## Ag2CdGeS2Te2 (Fmm2)
DFT (LDA) results
remark: without LO-TO splitting
top zone-centre optical mode: 316 1/cm

## hexagonal Pd2Ge (P-62m), +3% biaxial strain in the (0001) plane
DFT-PBEsol results
remark: without LO-TO splitting
top zone-centre optical mode: 229 1/cm

## tetragonal AlB2N2P (I-4m2)
DFT-PBEsol results
remark: without LO-TO splitting
top zone-centre optical mode: 936 1/cm

## rhombohedral Lu6TeO12 (R-3), on the lattice of Y6TeO12
DFT-PBEsol results
remark: without LO-TO splitting
top zone-centre optical mode: 642 1/cm

## orthorhombic Sb3GaN2As2 (Amm2)
hybrid DFT (HSE06) results
remark: without LO-TO splitting
top zone-centre optical mode: 502 1/cm

## tetragonal GaN (gallium mononitride) (P4_2/mnm), at 8 GPa
DFT (r2SCAN) results
remark: without LO-TO splitting
top zone-centre optical mode: 790 1/cm
lab value: GaN (F-43m) at ambient pressure: highest zone-centre phonon = 552 cm⁻¹

## tetragonal Au2CdI4 (P-42m), on the lattice of Ag2CdI4
DFT-PBEsol results
remark: without LO-TO splitting
top zone-centre optical mode: 141 1/cm

## orthorhombic TaPt2Cu (Pmmm)
DFT (r2SCAN) results
remark: without LO-TO splitting
top zone-centre optical mode: 189 1/cm

## orthorhombic Ca4NPTe (Cmcm)
PET-OMAD-S (machine-learned potential) results
remark: without LO-TO splitting
top zone-centre optical mode: 499 1/cm

## rhombohedral Lu6CoO12 (R-3)
DFT (r2SCAN) results
remark: without LO-TO splitting
top zone-centre optical mode: 613 1/cm

## rhombohedral KRhF6 (R-3), at 5 GPa
DFT (r2SCAN) results
remark: without LO-TO splitting
top zone-centre optical mode: 655 1/cm

## tetragonal RhCuAl2 (P4/mmm)
DFT (LDA) results
remark: without LO-TO splitting
top zone-centre optical mode: 378 1/cm

## tetragonal CdZnSn2Bi4 (I-4), at 4.5 GPa
PET-OMat-S (machine-learned potential) results
remark: without LO-TO splitting
top zone-centre optical mode: 186 1/cm

## rhombohedral HfZr3I8 (R3m)
HSE06+D3 results
remark: without LO-TO splitting
top zone-centre optical mode: 236 1/cm

## trigonal ZrSn2S4Se2 (P3m1), -1.5% uniaxial strain along [11-20]
r²SCAN+D3(BJ) results
remark: without LO-TO splitting
top zone-centre optical mode: 354 1/cm

## rhombohedral SnBi2Se2Te2 (R3m), +1.6% biaxial strain in the (0001) plane
rVV10 results
remark: without LO-TO splitting
top zone-centre optical mode: 149 1/cm